Q: What does PET-OMat-S (machine-learned potential) give for AuCuPb4Sn4 (space group C2)?
A: The formation energy is -0.01 eV/atom.

Task: estimate the LDA result for CdZnIn4O8 (space group F-43m, #216) (at p = 20 GPa).
Answer: computed band gap 1.41 eV

Task: estimate the PBEsol result for Cd2SSe (space group P-4m2, #115) ([100]–[001] shear strain: +3.6%) (remark: without LO-TO splitting).
Answer: highest zone-center phonon 253 cm-1

Q: What does PBE give for Cr2ZrTiN4 (space group Pmm2, #25)?
A: The density of states within about 0.2 eV of the Fermi level is 0.266 states/eV per atom, the spin polarisation near the Fermi level is -47.44 % and the largest spin moment on one atom is 2.632 μB.

Task: estimate the MACE-MPA-0 (machine-learned potential) result for InAl3O6 (space group R3, #146) (under biaxial strain of +2.4% in the (0001) plane).
Answer: energy relative to the unstrained cell 15.76 meV/atom and mean in-plane stress, positive in tension 10.40 GPa

As measured, GaP (F-43m) has a bulk modulus of 88.7 GPa.
Task: estimate the GFN1-xTB (tight binding) result for GaP (space group P-6m2, #187).
Answer: bulk modulus 74 GPa

Q: What does PBE+D3(BJ) give for CdI2-type HfS2?
A: The elastic constant C33 is 44.50 GPa and the elastic constant C44 is 12.55 GPa.

Task: estimate the r²SCAN result for MnFe2Ni3 (space group Pmmm, #47) (under biaxial strain of +1.5% in the (100) plane) (remark: doubtful: it relaxed to a cell whose proportions differ from the given one's by over 8%).
Answer: magnetic moment 1.96 μB/atom

Q: What does optB88-vdW give for ZrHfO4 (space group I-4m2, #119)?
A: The electron effective mass is 0.65 m_e.

Task: estimate the PBEsol+SOC result for HfMoN2 (space group P-6m2, #187).
Answer: density of states within about 0.2 eV of the Fermi level 0.646 states/eV per atom

Q: What does r²SCAN give for SiGe (space group Imm2, #44)?
A: The computed smallest direct gap is 0.651 eV.

Task: estimate the GFN1-xTB (tight binding) result for rock-salt InN (space group Fm-3m, #225) ([001] axis strained by +1.5%, remaining dimensions unchanged).
Answer: lowest optical phonon at the zone centre (negative if imaginary) 221.1 cm⁻¹

Task: estimate the PBE result for CoPd3Ni2 (space group Fd-3m, #227).
Answer: volume 13.3 Å³/atom

Q: What does LDA give for V2SbTe2 (space group P63/mmc, #194) (remark: doubtful: it includes the strain energy of another functional's geometry)?
A: The formation energy is -0.12 eV/atom.

Q: What does HSE06@PBE give for BiGaO3 (space group R-3)?
A: The computed smallest direct gap is 4.233 eV.

Q: What does r²SCAN give for Rb2WBr6 (space group Fm-3m)?
A: The bulk modulus is 15 GPa.

Q: What does PBE give for ScAg2 (space group I4/mmm, #139) (remark: doubtful: it includes the strain energy of another functional's geometry)?
A: The formation energy is -0.30 eV/atom.

Task: estimate the HSE06@PBE result for Hf2ZrO6 (space group I4/mmm) (at 4 GPa).
Answer: computed smallest direct gap 5.553 eV

Task: estimate the PBE result for In2CTe (space group R3m, #160) (under biaxial strain of +2% in the (0001) plane).
Answer: energy relative to the unstrained cell 6.989 meV/atom and mean in-plane stress, positive in tension 2.144 GPa

Task: estimate the PBE result for GaScO3 (space group Cm, #8) (same cell size and shape as GaAlO3).
Answer: mean distance to the nearest neighbour 1.881 Å and mean distance from the Sc site to its first shell of neighbours 1.992 Å

As measured, unstrained SiO2 (P3221) has a volume of 12.56 Å³/atom (diffraction).
Q: What does PET-OMAD-S (machine-learned potential) give for SiO2 (space group P3121) (+3.6% biaxial strain in the (0001) plane)?
A: The volume is 13.7 Å³/atom.

Q: What does PBEsol give for Nb3Co3SnGeSi2 (space group Pm, #6)?
A: The formation energy is -0.34 eV/atom.

Q: What does MACE-MPA-0 (machine-learned potential) give for TiWO5 (space group I4mm)?
A: The volume is 18.0 Å³/atom.

Q: What does GW (G₀W₀@PBEsol) give for HfTi3O8 (space group P2/m, #10) (under biaxial strain of -1.5% in the (001) plane)?
A: The computed smallest direct gap is 3.703 eV.